First-principles data

## 2H-Te2W, +1.6% uniaxial deformation along [0001]
vdW-DF-cx results
lowest zone-center optical phonon frequency (negative if imaginary): 26.09 cm^-1

## tetragonal HfO3Sr (space group I4/mcm, No. 140), (001) in-plane biaxial strain of +3%, no out-of-plane cell relaxation
r²SCAN results
remark: without LO-TO splitting
top zone-centre optical mode: 790 cm^-1

## Fe6AlGaSi4 (space group I4/mmm)
HISS results
DOS near EF (about ±0.4 eV): 0.164 states/eV per atom
formation energy referenced to the P4/mmm phases of Fe3AlSi2 and Fe3GaSi2: -1.184 meV per atom

## Ca3SbIBr2 (space group P4/mmm)
r²SCAN+D3(BJ)+SOC results
electron effective mass: 0.34 m0

## monoclinic O8TiW2 (space group C2/m, No. 12)
rVV10 results
electron effective mass: 1.06 m0

## orthorhombic Hf2Sn (space group Cmmm, No. 65)
HSEsol results
remark: without LO-TO splitting
top zone-centre optical mode: 182 cm^-1

## trigonal AlGaInN3 (space group P3m1, No. 156)
PBEsol results
c33: 363.8 GPa
c44: 67.12 GPa
Poisson's ratio νH in the Hill approximation: 0.291
theoretical Vickers hardness (Hv, empirical model): 12.36 GPa
longitudinal sound velocity vl (polycrystalline): 7.005 km/s
speed of sound (shear waves, polycrystal): 3.802 km/s

## MgPd2Ga (space group P4/mmm)
r²SCAN results
remark: doubtful: it relaxed to a cell whose proportions differ from the given one's by over 8%
K0: 133 GPa

## trigonal HfN6Nb3Ti2 (space group P3m1, No. 156)
r²SCAN results
room-temperature resistivity: 106.7 μΩ·cm

## BaSe3 (space group P-421m), +3.6% uniaxial strain along [100], other dimensions held
LDA results
calculated electronic band gap: 0.71 eV
experiment: unstrained BaSe3 (P-421m): band gap 1.6 eV (powder, optical absorption edge)

## monoclinic ordered BiSbSTe1.5Se0.5 (space group Cm, No. 8)
r²SCAN+D3(BJ) results
Γ-point frequency of the computational cell's topmost phonon branch: 226.8 cm^-1
formation energy referenced to the Cm phases of BiSbSTe2 and BiSbSSe2: 15.67 meV per atom

## tetragonal CdSe6Zn5 (space group P-4m2, No. 115)
PBEsol results
remark: without LO-TO splitting
top zone-centre optical mode: 237 cm^-1